Calculated properties

DD-r2SCANH gives I8BrCl3 in P1 (ε_biax = -1.5% in the (100) plane) a calculated smallest direct gap of 2.660 eV. DFT-PBEsol gives CsAgO2 in C2/c an elastic Debye temperature of 164.5 K. DFT-PBEsol gives CuInSO in C2/m a volume of 17 Å³ per atom. DFT-HSE06 gives NaScO2 in R3m a calculated band gap of 5.9 eV. SOGGA gives PbFCl-type LaSeF in P4/nmm a lowest optical phonon at the zone centre (negative if imaginary) of 81.69 cm⁻¹. DFT-r2SCAN gives MgCd2ZnTe4 in P-42m a mean electron mass of 0.13 electron masses. DFT-PBEsol predicts that Nb2TiMo in Cmm2 has a Poisson's ratio (Hill average) of 0.390, a longitudinal speed of sound in a polycrystal of 5.326 km/s, a transverse speed of sound in a polycrystal of 2.264 km/s and an elastic Debye temperature of 298.9 K. Experimentally, Nb2TiMo (alloy, Im-3m) has a Debye temperature of 322 K (calorimetric, T^3 term of low-temperature heat capacity). DFT-PBEsol gives LaCo2Si in R-3m a density of states within about 0.2 eV of the Fermi level of 0.889 states/eV per atom, a mean Fermi velocity of 2.507 10⁵ m/s, a shear modulus (Hill average) of 35.08 GPa, a Young's modulus (Hill average) of 94.11 GPa, an elastic constant C11 of 175.2 GPa and an elastic constant C12 of 46.70 GPa. HSE12 gives L12 NbRh3 (ε_biax = -3% in the (110) plane) a density of states within about 0.2 eV of the Fermi level of 0.308 states/eV per atom, a mean Fermi velocity of 7.726 10⁵ m/s, an energy relative to the unstrained cell of 52.96 meV/atom and a mean in-plane stress, positive in tension of -20.54 GPa. DFT-PBEsol gives ZrCuGe in P4/nmm (remark: without LO-TO splitting) a top optical phonon of 256 cm⁻¹. PET-MAD-S 1.6 (machine-learned potential) predicts that Cd4S2SeTe in I-42m has a bulk modulus of 50 GPa. DFT-r2SCAN gives TaZn2Al in P4/mmm (remark: without LO-TO splitting) a top optical phonon of 330 cm⁻¹. DFT-r2SCAN predicts that Cs2Na2Mg4As3P in I4mm (at 4 GPa) has a lowest optical phonon at the zone centre (negative if imaginary) of 62.31 cm⁻¹, a mean electronic relative permittivity of 6.286 and a long-wavelength refractive index (mean over directions) of 2.507. DFT-HSE06 gives AgPt3 in Pmmm (at the lattice parameters of RhPt3) a density of states within about 0.2 eV of the Fermi level of 0.732 states/eV per atom and a mean Fermi velocity of 5.109 10⁵ m/s. DFT-r2SCAN gives RbAgZnS2 in C2/c a lowest optical phonon at the zone centre (negative if imaginary) of 33.32 cm⁻¹, a mean electronic relative permittivity of 5.173 and a long-wavelength refractive index (mean over directions) of 2.275. DFT-r2SCAN predicts that BaSr3O8 in Immm has an energy of formation of -2.1 eV per atom.